DFT results

Crystal  Space group  Case  Theory  Remark  Result  experiment
CdBrI  -  sheet, +1.6% biaxial strain in its plane  PBEsol  -  lowest optical phonon at the zone centre (negative if imaginary) 60.99 cm⁻¹  -
NiPtGeSi  P2_1/m, no. 11  constrained to the PtPdGeSi lattice  AM05  -  computed band gap 0.00 eV  -
VLaAs2Cl2  Pm, no. 6  -  r2SCAN+rVV10  doubtful: it includes the strain energy of another functional's geometry  energy of formation -1.07 eV per atom  -
Nb2PbO6  R3, no. 146  biaxial ε_∥ = -1%, (0001) plane  PBE  doubtful  mean electron mass 4.91 electron masses  -
NbP  P-6m2  -  PBEsol  -  volume 15.6 Å³ per atom  -
Cd2SnZnO4  I4mm, no. 107  -  PBE  doubtful: it includes the strain energy of another functional's geometry  energy of formation -1.03 eV per atom  -
CO2  P42/mnm  -  PBE  -  volume 10.4 Å³ per atom  CO2 (Pa-3): volume = 14.82 Å³/atom (150 K, diffraction)
Cd6Se3TeS2  P2, no. 3  -  r²SCAN  -  energy of formation -0.64 eV per atom  -
LiIrAu  Imma  -1.2% uniaxial strain along [100]  PBEsol  -  volume 17.1 Å³ per atom  -
GaInSeTe  P-6m2, no. 187  at 2 gigapascals  PBE+D3(BJ)  -  lattice constant a 3.994 Å; lattice constant c 16.12 Å; density 5.832 g/cm³; mean distance to the nearest neighbour 2.619 Å; shortest distance from Te to its first shell of neighbours 2.774 Å; longest distance from Te to its first shell of neighbours 2.774 Å  -
NiMnO2  P2/m, no. 10  -  PBE  -  lattice constant a 3.025 Å; lattice constant b 3.089 Å; lattice constant c 4.296 Å; density 6.025 g/cm³; mean distance to the nearest neighbour 2.148 Å; β of the conventional cell 90.55 °  -
Mn2CaBaO6  P4/mmm, no. 123  biaxial ε_∥ = +1.5%, (001) plane  PW91  not the ground state  computed band gap 0.00 eV  -
ordered Mg0.5Zn0.5O  Cm, no. 8  biaxial ε_∥ = +1%, (010) plane  rigid-ion Morse (force field)  -  volume 11.9 Å³ per atom  -
Sn2AsBr  Pmn2_1, no. 31  biaxial ε_∥ = -2%, (010) plane  LDA  -  computed band gap 0.00 eV  -
Mo4S3O5  -  ultrathin sheet  r²SCAN  doubtful  electron affinity 4.55 eV  -
ordered In0.8Al0.2P  Cm, no. 8  -  PBEsol  -  density 4.383 g/cm³; mean distance to the nearest neighbour 2.472 Å; lattice constant a 13.58 Å; lattice constant b 4.099 Å; lattice constant c 10.03 Å; β of the conventional cell 119.5 °  -